Within r²SCAN+D3(BJ), a neutral S vacancy (site 2 of 3) in InGa7Se5S3 (P3m1) (48-atom cell) is found to have a theoretical widest band gap in the vicinity of the Fermi level of 1.050 eV and a theoretical energy gap between occupied and unoccupied states of 1.050 eV. Ru_Co in TaCoGe (F-43m) (1 in 8) was studied in HSE, where its theoretical widest band gap in the vicinity of the Fermi level equals 1.271 eV and its theoretical energy gap between occupied and unoccupied states equals 0.000 eV. Within HSE, Au_V in magnesium orthovanadate (Cmce) (1 in 4) (remark: doubtful: the moment doesn't fit the electron count, so bands are partly filled on this k-mesh) is found to have a theoretical widest band gap in the vicinity of the Fermi level of 1.876 eV, a theoretical energy gap between occupied and unoccupied states of 0.000 eV, a net spin magnetization integrated over the cell of 1 μ_B and a maximum atom-resolved spin moment of 0.301 μ_B. Experiment gives undoped Mg3V2O8 (Cmce) an optical gap of 3.85 eV (fundamental absorption boundary, optical absorption). V_Fr^0 in FrAg2CuSe2 (C2/m) (24-atom cell) was studied in HSE, where its theoretical widest band gap in the vicinity of the Fermi level equals 2.792 eV and its theoretical energy gap between occupied and unoccupied states equals 0.000 eV. Tl_i^0 in KScTl2I6 (R3) (30-atom cell) was studied in HSE, where its theoretical widest band gap in the vicinity of the Fermi level equals 2.554 eV, its theoretical energy gap between occupied and unoccupied states equals 0.112 eV, its net spin magnetization integrated over the cell equals 1 μ_B and its maximum atom-resolved spin moment equals 0.757 μ_B. Pd substituting for Sn in Sn2TiO4 (P42/mbc) (1 in 8) was studied in revPBE0 (remark: doubtful), where its theoretical widest band gap in the vicinity of the Fermi level equals 1.381 eV. Experiment gives Sn2TiO4 (P42/mbc) an optical gap of 1.5 eV (roughly, the onset of the photovoltage, at an unstated temperature, by surface photovoltage spectroscopy, on a powder). N_O in cesium uranyl tetrachloride (C2/m) (12.5% N) was studied in r²SCAN, where its theoretical widest band gap in the vicinity of the Fermi level equals 1.243 eV and its theoretical energy gap between occupied and unoccupied states equals 1.173 eV. In_Mn (next to 3 Br and 3 Cl) in Mn2Cl2BrI (Cm) (1 in 8) was studied in r²SCAN+rVV10 (remark: doubtful: the moment doesn't fit the electron count, so bands are partly filled on this k-mesh), where its theoretical widest band gap in the vicinity of the Fermi level equals 0.815 eV and its theoretical energy gap between occupied and unoccupied states equals 0.000 eV. Within HSEsol, V_Nb^0 in NbSeBr3 (P2/c) (40-atom cell) is found to have a theoretical widest band gap in the vicinity of the Fermi level of 1.010 eV, a theoretical energy gap between occupied and unoccupied states of 1.010 eV, a net spin magnetization integrated over the cell of 1 μ_B and a maximum atom-resolved spin moment of 0.377 μ_B. Zn2SnSiN4 (I-4) was studied in BLYP+D3, where its theoretical widest band gap in the vicinity of the Fermi level equals 1.823 eV and its theoretical energy gap between occupied and unoccupied states equals 1.823 eV. 2H delafossite YCuO2 was studied in HSE, where its theoretical widest band gap in the vicinity of the Fermi level equals 3.976 eV and its theoretical energy gap between occupied and unoccupied states equals 3.976 eV. In the lab, YCuO2 (phase not stated) shows an optical gap of 3.5 eV. Within HSE06+D3(BJ), Sn_Hf (site 2 of 3) in Hf3ZrS7Se (P3m1) (1 in 12) is found to have a theoretical widest band gap in the vicinity of the Fermi level of 0.422 eV and a theoretical energy gap between occupied and unoccupied states of 0.422 eV. Zn_In (site 3 of 3) in In6As5Sb (P-4m2) (4.17% Zn) was studied in HSE, where its theoretical widest band gap in the vicinity of the Fermi level equals 0.232 eV and its theoretical energy gap between occupied and unoccupied states equals 0.000 eV. Pb_Ag in Rb2AgBr3 (Pnma) (1 in 8) was studied in RS-DDH (remark: doubtful), where its theoretical widest band gap in the vicinity of the Fermi level equals 2.814 eV. Within r²SCAN+D3(BJ), Sn_P (4-fold site) in lithium monophosphide (P2_1/c) (1 in 32) is found to have a theoretical widest band gap in the vicinity of the Fermi level of 0.490 eV and a theoretical energy gap between occupied and unoccupied states of 0.094 eV. Within HSE06+D3(BJ), V_Se^0 (site 4 of 4) in NbW2ReSe8 (Imm2) (24-atom cell) is found to have a theoretical widest band gap in the vicinity of the Fermi level of 0.822 eV and a theoretical energy gap between occupied and unoccupied states of 0.822 eV.